Simulation summary

We ran r²SCAN on Ag2ZnSnSTe3 (Cm, No. 8) and found that its volume is 29.6 A^3/atom.
We ran HSE06+D3 on C<sub>4</sub>H<sub>5</sub>F<sub>3</sub>O<sub>3</sub> (P-1, triclinic) (at 6 GPa) and found that its volume is 7.8 A^3/atom. Measurements on C4H5F3O3 (P-1) at ambient pressure find a volume of 9.98 Å³/atom (100 K, diffraction).